DFT results

According to LDA, Rh2TiTa3 [P4mm] has a calculated bandgap of 0.00 eV.
According to DD-r²SCANH, 1T-stannic selenide (4 GPa) has a calculated bandgap of 0.94 eV. Experimentally, SnSe2 (1T layered hexagonal (trigonal), P-3m1) at ambient pressure has a band gap of 1.0 eV (optical absorption).
At the LDA level, YLaAg4 [F-43m] shows a calculated bandgap of 0.00 eV.
According to LDA, Ba2HgIn [Fm-3m] has a calculated bandgap of 0.00 eV.
At the HSE06 level, MgCd3Hg2Te6 [P3m1] (+2.4% uniaxial strain along [1-100]) shows a calculated bandgap of 0.79 eV.
According to r²SCAN, ordered BaSe0.8Te0.2 [I4/m] has a calculated bandgap of 2.25 eV.
According to HSE12+SOC, PtTe2 [P-3m1] has a calculated bandgap of 0.00 eV. When PtTe2 (1T monolayer, P-3m1) is measured, the band gap is 0.51 eV (monolayer, film, scanning tunneling spectroscopy).
According to HISS, PtAl [Pmma] has a calculated bandgap of 0.00 eV. In the lab, PtAl (cubic chiral B20 (FeSi type), P213) shows a band gap of 0 eV (metallic, no gap).
At the HSEsol level, Sn4HfS3Se7 [P3m1] shows a calculated bandgap of 0.83 eV.
At the HSE06 level, Li3BiTe4 [Cmmm] shows a calculated bandgap of 0.00 eV.
At the evGW@r²SCAN level, Sc4Ca3O9 [R-3] shows a calculated bandgap of 6.50 eV.
At the DD-RSH-CAM level, AlGa2As3 [I-4m2] (biaxially strained by +2% in the (001) plane) shows a calculated bandgap of 1.34 eV.
According to HSE06, cuprous aluminum tetrabromide [I-4] (cell parameters taken from CuAlCl4) has a calculated bandgap of 4.22 eV. Measurements on unstrained CuAlBr4 (P-42c) find an optical gap of 4.39 eV (powder, diffuse reflectance onset).
According to WC, Mg3ZnS4 [R-3m] has a calculated bandgap of 1.76 eV.
At the GW (G0W0 from r²SCAN) level, Rb2PdSe2 [Immm] shows a calculated bandgap of 2.20 eV.
At the HSE06 level, ScNb3Zr2 [P-62m] shows a calculated bandgap of 0.00 eV.
According to HSE03, Sn2HfGeO8 [Cmmm] has a calculated bandgap of 3.40 eV.
At the HSE12+SOC level, ZrAgKF6 [P312] (10 GPa) shows a calculated bandgap of 5.64 eV.
According to r²SCAN, LiMgN [P42/mmc] has a calculated bandgap of 1.22 eV. Experiment gives LiMgN (alloy, Fm-3m) a band gap of 3.2 eV (photoacoustic spectroscopy).
At the HSE06 level, VCu2LiSeS3 [Cm] shows a calculated bandgap of 1.87 eV.
At the N12-SX level, ordered Cs0.4Li0.6I [C2/m] (4 GPa) shows a calculated bandgap of 4.58 eV.
According to WC, zinc blende aluminum monophosphide has a calculated bandgap of 1.47 eV. Experimentally, it has a band gap of 2.41 eV (zincblende, 298 K, indirect).
According to HSE06, AlSc2Y3N6 [P4/mmm] has a calculated bandgap of 1.03 eV.
According to GW (G0W0 from PBEsol), Mg2SrAs2 [P-3m1] (+4.5% uniaxial deformation along [0001]) has a calculated bandgap of 1.98 eV.
At the rSCAN level, HgCd3Sb4P4 [R3m] shows a calculated bandgap of 0.00 eV.
According to r²SCAN, ordered Ga0.5Al0.5N [R-3m] has a calculated bandgap of 3.03 eV.
According to HSE06, Al4Ir5W [P4/mmm] has a calculated bandgap of 0.00 eV.
According to evGW0@r²SCAN, Zn2Pb3STe4 [Cm] has a calculated bandgap of 1.18 eV.
At the GW (G0W0 from r²SCAN) level, Al2GaSb3 [I-4m2] (0.5 GPa) shows a calculated bandgap of 1.54 eV.
At the r²SCAN level, ZnPd2MgCa [I-4m2] shows a calculated bandgap of 0.00 eV.
At the HSE06 level, Cu6SnWSeS7 [R3m] shows a calculated bandgap of 1.65 eV.
At the r²SCAN level, Au9PtNi2 [C2/m] shows a calculated bandgap of 0.00 eV.